LiBO2 (lithium metaborate) (P21/c), at 4 GPa
functional: HSE06@PBE
computed band gap: 8.3 eV
measured: LiBO2 (P21/c) at ambient pressure: optical gap 7.56 eV (vacuum-UV transmission cutoff)

Sn3SeTe2 (P-3m1)
functional: PBE0
remark: doubtful: the step to a band edge, which was taken from another method's bands, may not hold here
computed band gap: 0.3 eV

W4S3Te5 (P3m1)
functional: rVV10
lowest optical phonon at the zone centre (negative if imaginary): 14.75 cm⁻¹

VNa2F6 (P-31m)
functional: PBE
net moment: 0.1 μB per atom

NiIn2SnO6 (P-6m2)
functional: CHGNet 0.3.0 (machine-learned potential)
volume: 13 Å³ per atom

AlB2N3 (C2/m)
functional: rev-vdW-DF2
computed band gap: 2.8 eV

Li3PS2Se2 (Fmm2)
functional: LDA
remark: doubtful: it relaxed to a cell whose proportions differ from the given one's by over 8%
hole mass (harmonic mean over directions): 0.627 m_e

WS2 (tungsten disulphide), 2D form
functional: SCAN
electron affinity: 4.0 eV

PbSnO3 (lead metastannate) (Pm-3m), at 5 GPa
functional: LDA (VWN)
computed smallest direct gap: 2.954 eV
measured: PbSnO3 (Fd-3m) at ambient pressure: band gap 2.8 eV (powder, UV-vis diffuse reflectance)

Y2GeSiO7 (Cm), +1.5% uniaxial strain along [001]
functional: SevenNet-0 (machine-learned potential)
volume: 14 Å³ per atom

SnSi3CGe3 (Cm)
functional: PBE
computed band gap: 0.2 eV

GeSiN2O (P21), -1.5% biaxial strain in the (010) plane
functional: LDA
computed band gap: 3.9 eV

Cu3Au-type Pd3Mn
functional: LDA
density of states within about 0.2 eV of the Fermi level: 1.123 states/eV per atom
mean Fermi velocity: 2.829 10⁵ m/s
spin polarisation near the Fermi level: 13.62 %
largest spin moment on one atom: 3.608 μB
measured: Pd3Mn (long-period Cu3Au-type superlattice, I4/mmm): ordered moment 4.1 μB (powder, for Mn, neutron diffraction)

MgZnO2 (C2/c)
functional: LDA
energy of formation: -2.4 eV per atom

Li2PbHfSe4 (Pmm2), at 2 GPa
functional: GLLB-SC
remark: doubtful
hole mass (harmonic mean over directions): 0.628 m_e

2H-elemental silicon
functional: revPBE
lowest optical phonon at the zone centre (negative if imaginary): 107.4 cm⁻¹

Al2GaScN4 (Pm), +4.5% biaxial strain in the (010) plane, other dimensions held
functional: PBEsol
remark: doubtful
hole mass (harmonic mean over directions): 1.370 m_e

W (Im-3m)
functional: PBE
elastic constant C44: 142.4 GPa
Poisson's ratio (Hill average): 0.290
longitudinal speed of sound in a polycrystal: 5.150 km/s
transverse speed of sound in a polycrystal: 2.803 km/s
elastic Debye temperature: 368.3 K
measured: C44 160.7 GPa (single crystal, 300 K, adiabatic), Poisson's ratio 0.28 (wire), longitudinal speed of sound 5174 m/s, or 5.174 km/s, transverse speed of sound 2.86 km/s (298 K), Debye temperature 384 K (bcc, 0 K, from elastic constants)

dhcp magnesium metal (P63/mmc)
functional: RPBE
remark: doubtful
mean Fermi velocity: 8.615 10⁵ m/s

Mo3TaN4 (R-3m), at 1.5 GPa
functional: optB88-vdW
density of states within about 0.2 eV of the Fermi level: 0.638 states/eV per atom

TiCu4S4 (I-42m), -4.5% biaxial strain in the (001) plane
functional: PET-OMAD-S+D3(BJ) (machine-learned potential)
volume: 15 Å³ per atom

Al6CuIr (P-6m2)
functional: PET-OMat-S (machine-learned potential)
shear modulus (Hill average): 16.06 GPa
Young's modulus (Hill average): 46.04 GPa
elastic constant C11: 149.0 GPa
elastic constant C12: 145.1 GPa
elastic constant C13: 59.18 GPa
elastic constant C33: 211.4 GPa

BiBa2ScO6 (P4/mmm), +4.5% biaxial strain in the (001) plane
functional: PBEsol
strain normal to the (001) plane: -2.062 %

SnSi4C5 (R3m), -1% biaxial strain in the (10-10) plane
functional: LDA
remark: doubtful: the gap is so narrow that the bands may be inverted
mean electron mass: 0.31 electron masses